Computed values

Calculations on ordered Hg₀.₆Zn₀.₄S₀.₄Te₀.₆ (Imm2) with HISS yield a theoretical energy gap of 0.9 eV.
Calculations on CaAl2P2 (P63/mmc) with MACE-MPA-0 (machine-learned potential) yield a ΔHf of -0.7 eV per atom.
With MACE-MPA-0 (machine-learned potential), we obtain for As₄Ta₃W (P1̄) a shear modulus (VRH average) of 77.82 GPa, a polycrystalline Young's modulus (Hill) of 204.1 GPa, a maximum zone-centre phonon frequency ω_max of the modelled cell of 200.9 1/cm, a configurational energy (Cc ordering taken as zero) of 0.146 meV per atom, a Poisson's ratio νH in the Hill approximation of 0.312 and a longitudinal sound velocity vl (polycrystalline) of 4.785 km/s.
With vdW-DF-cx, we obtain for SrPb2SnTe4 (P4/mmm) a directionally averaged hole effective mass (harmonic mean) of 0.156 m_0.
Calculations on AuPd₆Pt (P4/mmm) with HSE06 yield a near-Fermi-level density of states (DOS, window half-width ≈ 0.2 eV) of 0.912 states/eV per atom.
Calculations on Co₂MoNiO₆ (R3) with r2SCAN (remark: doubtful: the run may have ended in a false, metastable or unconverged electronic or spin state) yield a magnetic moment per atom of 0.6 Bohr magnetons per atom.
With PET-MAD-S 1.6 (machine-learned potential), we obtain for ordered Hg₀.₃₇₅Mg₀.₆₂₅S₀.₈₇₅Se₀.₁₂₅ (P3m1) a ΔHf of -1.1 eV per atom.
With HSE06, we obtain for NaCl3 (R-3m) (-0.5% uniaxial strain along [1-100]) a theoretical energy gap of 3.7 eV.
Calculations on CuNi₂Te₆ (C2/m) with rVV10 yield a ΔHf of -0.1 eV per atom.
With rVV10, we obtain for C12H10CuN12 (P-1) a maximum site-projected spin moment of 0.617 μB.
Calculations on β-Mo₂N with PET-OMat-S (machine-learned potential) yield a mean atomic volume of 12 Å^3/atom. When Mo2N (I41/amd) is measured, the volume is 11.76 Å³/atom (diffraction).
With HSE06, we obtain for CO₂ phase V a mass density of 3.228 g/cc, a ⟨dNN⟩ of 1.383 Å, a cell length a of 3.909 Å, a unit-cell edge length c of 5.927 Å and a mean bond length between the C site and its 4 nearest neighbours of 1.383 Å. As measured, CO2 (solid, Pa-3) has a density of 1.6 g/cm³ (solid CO2, low temperature).
With PBEsol, we obtain for Cs₂F₆NaSb (Fm3̄m) a theoretical Eg^dir of 4.323 eV.
Calculations on Ti5In4Si (P4/mmm) with MACE-MPA-0 (machine-learned potential) yield a mean atomic volume of 18 Å^3/atom.
Calculations on Ba₂Lu₂O₅ (P4/mmm) (external pressure of 20 GPa) with HSE06 yield a theoretical energy gap of 3.5 eV.
With PBEsol, we obtain for B₆Nb₄Zr (Cmmm) (in the unit cell of Nb₄VB₆) a near-Fermi-level density of states (DOS, window half-width ≈ 0.4 eV) of 0.193 states/eV per atom.
Calculations on S₄Se₄Sn₃Ti (Pm) (uniaxial strain ε = +1.5% along [010]) with r2SCAN+rVV10 yield an E(ε) − E(0) of 1.503 meV per atom and a σ_uniaxial (tensile > 0) of 1.496 GPa.
With HSE12s, we obtain for CuMnRbTe₂ (I4̄m2) (uniaxial strain ε = +1.2% along [001]) a maximum site-projected spin moment of 4.541 μB.
Calculations on Cl₆LuNa₃ (R3) with PET-OMat-S (machine-learned potential) yield an elastic stiffness c44 of 9.14 GPa, a Poisson's ratio νH in the Hill approximation of 0.319, a longitudinal sound velocity vl (polycrystalline) of 3.375 km/s, a transverse wave speed cT in a polycrystalline solid of 1.742 km/s and an elastic-constant Debye temperature TD of 194.7 K.
Calculations on ordered Nb₀.₇₅Ta₀.₂₅Mo (P4/mmm) with r2SCAN yield a mean atomic volume of 17 Å^3/atom.
Calculations on Mo₄ScV (C2/m) with PBEsol yield a mean atomic volume of 16 Å^3/atom.
Calculations on C₁₈H₁₄O₂Se₂ (P1̄) ((001) plane strained biaxially by +3%, remaining dimensions unchanged) with r2SCAN+D3(BJ) (remark: doubtful) yield an average electron effective mass of 1.10 m_0.
Calculations on CoHfIn₅ (P4/mmm) with r2SCAN yield a mean atomic volume of 21 Å^3/atom.
Calculations on Ti3SeTe5 (P3m1) with rev-vdW-DF2 yield a mean atomic volume of 26 Å^3/atom.